Simulation summary

HLE16 predicts that RaSr2F6 in I4/mmm has a calculated minimum direct energy gap of 8.801 eV.
SCAN gives KHS(100) in Cmcm (9.3 Å thick film) a calculated minimum direct energy gap of 3.773 eV.
DFT-PBEsol predicts that ordered Mg0.2Cd0.8S0.6Te0.4 in I-4m2 has a calculated minimum direct energy gap of 0.853 eV.
HISS predicts that CuCdAlS3(010) in Cm (3.8 Å thick film) has a calculated minimum direct energy gap of 3.471 eV.
SCAN gives the (100) surface of GeSi5 in Pmn21 (7.7 Å film, hydrogen-capped) a calculated minimum direct energy gap of 1.483 eV.
HISS+SOC predicts that the (11-20) surface of Cd2HgO3 in R-3m (6.8 Å film) has a calculated minimum direct energy gap of 2.632 eV.
PBE0@PBE predicts that a nanosheet of CdI2-type HfSe2 (1 layer thick) has a calculated minimum direct energy gap of 3.140 eV. Experiment gives bulk HfSe2 (1T, P-3m1) a smallest direct gap of 2.02 eV (reflectivity).
GW (G0W0@r2SCAN) gives LaBrI2 in P2_1/m a calculated minimum direct energy gap of 4.782 eV.
r2SCAN+D4 gives KAg2SbSe4 in I-42m a calculated minimum direct energy gap of 1.240 eV.
HISS gives chalcopyrite CdSiSb2 a calculated minimum direct energy gap of 1.220 eV.
HSE06+D3 gives a sheet of RhBr3 in C2/m (1 layer) a calculated minimum direct energy gap of 3.002 eV.
DFT-HSE06 predicts that ordered Sn0.4Ge0.6Te(010) in Cm (8.5 Å thick film) has a calculated minimum direct energy gap of 0.913 eV.
HISS predicts that pyrite-type PdN2(001) (7.3 Å thick film) has a calculated minimum direct energy gap of 0.356 eV.
HISS predicts that ordered Hg0.4Zn0.6Se in Imm2 has a calculated minimum direct energy gap of 1.487 eV.
HISS+SOC gives TiIrZnGa in F-43m a calculated minimum direct energy gap of 1.143 eV.
DFT (LDA) gives TlCdInBr6 in P312 a calculated minimum direct energy gap of 2.399 eV.